1. TbVO4 (space group I41/amd): GGA-PBEsol maximum atom-resolved spin moment 5.849 Bohr magnetons
2. cesium trichlorocobaltate(II) (space group P63/mmc): LDA maximum atom-resolved spin moment 2.479 Bohr magnetons [experiment: ordered moment 3.11 μB (for Co, extrapolated to 0 K, by neutron diffraction, on a single crystal)]
3. Al7P4As3 (space group R3m), neutral missing phosphorus atom (v_P) (site 2 of 4), supercell size: 42 atoms: PBE+D3(BJ) (remark: doubtful) total magnetic moment per cell 0.333 Bohr magnetons, maximum atom-resolved spin moment 0.077 Bohr magnetons
4. ordered Ba0.5Sr0.5F2 (space group R-3m): GGA-PBEsol effective mass of electrons 0.49 m_e
5. FeCrB8(110) surface (space group P2/m), t_film = 7.4 Å: GGA-PBE (remark: doubtful) work function 4.94 eV
6. Co3Pt2Ni3 (space group P4mm): MACE-MPA-0 (machine-learned potential) Hill shear modulus 106.3 GPa, polycrystalline Young's modulus (Hill) 273.2 GPa, elastic modulus C11 319.3 GPa, elastic modulus C12 157.0 GPa, elastic modulus C13 163.8 GPa, elastic modulus C33 299.6 GPa
7. TiZr2HfN4 (space group Cmmm): GGA-PBE E_form -1.70 eV per atom
8. Mo5WTaP7 (space group P3m1), neutral tantalum-on-phosphorus antisite defect (Ta_P) (site 3 of 7), 42 atoms per supercell, pure elements as reference: r²SCAN (remark: doubtful: it includes the strain energy of another functional's geometry) formation enthalpy 4.17 eV
9. β-pentalithium aluminate(010) surface, t_film = 9.6 Å: TPSS ionization potential (IP) 4.77 eV
10. B2CTe (space group P3m1), sheet, 1 layer: rev-vdW-DF2 (remark: doubtful: differences from other cells or methods may come from unequal k-meshes, smearings or other settings) mean NN distance 1.804 Å, vertical height h between the lowest and highest atoms 3.119 Å, unit-cell parameter a 3.077 Å
11. MoPb2 (space group P6222): r²SCAN atomic volume 22.1 Å³ per atom
12. CuSr2O4 (space group I4/mmm): LDA unit-cell parameter a 3.795 Å, lattice parameter c 12.06 Å [experiment: a = 3.795, c = 12.507 Å (oxygen content 4-δ)]